crystal  space group  case  theory  remark  atomic volume [Å^3/atom]  experiment
WC-type MoN  P-6m2  -  PBEsol  -  9.9  MoN (P63mc): volume = 10.01 Å³/atom (diffraction)
TaAs2  I4/mmm  -  PBEsol  -  16.4  -
In2Sc2YN5  R3m  -  PBE  -  12.8  -
Ni2PI  R-3m  -  MACE-MPA-0 (machine-learned potential)  doubtful: it relaxed to a cell whose proportions differ from the given one's by over 8%  18.3  -
MgNa2Si2O6  R-3  -  PBE  -  12.4  -
Eu3Fe2Rh6B6  Fmmm  -  PBE+U  -  13.4  -
Fe  Im-3m  (001)-plane biaxial strain: -0.8%  LDA  -  10.3  unstrained Fe (Im-3m): volume = 11.64 Å³/atom (10 K, diffraction)
MnTh2N3  C2/m  -  CHGNet 0.3.0 (machine-learned potential)  -  14.5  -
Al3PAs2  Imm2  -  PET-OMAD-S (machine-learned potential)  -  22.0  -
ordered W0.75Mo0.25O3  P4/mmm  uniaxial strain ε = -1% along [100]  PET-MAD-S 1.6 (machine-learned potential)  -  13.5  -
CuCr4AlS8  F-43m  -  SevenNet-l3i5 (machine-learned potential)  -  17.7  -
ordered Sc0.5In0.5N  R-3m  -  PET-OMat-S+D3(BJ) (machine-learned potential)  -  12.0  -
WMo2TaAs6  Cm  uniaxial strain ε = +1.5% along [010]  PET-MAD-S 1.6 (machine-learned potential)  -  18.2  -
CdZnTe2  P3m1  -1.5% biaxial strain in the (0001) plane  bond-order (force field)  -  30.1  -
VAg3O4  C2/c  (001)-plane biaxial strain: +3%  PBE  -  15.4  unstrained VAg3O4 (C2/c): volume = 14.55 Å³/atom (153 K, diffraction)
Cu4Ag2Ni  I4mm  8 GPa  EAM (force field)  doubtful: it relaxed to a cell whose proportions differ from the given one's by over 8%  12.7  -
SnZr2Sr3O9  P4/mmm  -  PBEsol  -  13.9  -
InGa4P5  R3m  at 1.5 GPa  PBE  -  21.7  -
TiSrO3  Imma  uniaxial strain ε = -0.5% along [100]  CHGNet 0.3.0 (machine-learned potential)  -  12.2  unstrained TiSrO3 (Pm-3m): volume = 11.91 Å³/atom (diffraction)
ordered In0.75Al0.25N  C2/m  uniaxial strain ε = -1% along [001]  PET-OMAD-S (machine-learned potential)  -  11.5  -
CuMnTe2  P-3m1  -  PBEsol  -  20.6  -
cubic Ti2C  -  -  PET-OMat-S (machine-learned potential)  -  13.4  -
NbTaLa2O8  C2  -  PBEsol  -  13.5  -
Cu2O  Pn-3m  -  CHGNet 0.3.0 (machine-learned potential)  -  13.1  volume = 12.96 Å³/atom (diffraction)
Mn2BiSbO6  R3  (0001)-plane biaxial strain: +2.25%  PET-OMat-S (machine-learned potential)  -  13.5  -
CuBeN  P21/c  -  PBEsol  -  9.9  -
Hg3Cd3MgTe7  R3m  (0001)-plane biaxial strain: +1%  PET-OMat-S (machine-learned potential)  -  36.8  -
ScB2N3  Cm  +1.5% biaxial strain in the (001) plane  SevenNet-0 (machine-learned potential)  -  8.8  -
CSi3  P-4m2  -  GFN1-xTB (tight binding)  -  16.0  -
AlBN2  P3m1  (0001)-plane biaxial strain: +4.5%  PET-MAD-S 1.6 (machine-learned potential)  -  8.8  -
NaCl-type ScSe  -  -  PET-OMat-S (machine-learned potential)  -  20.6  volume = 20.09 Å³/atom (diffraction)
Pd3As  I-4  -2% biaxial strain in the (001) plane  r2SCAN  -  15.2  -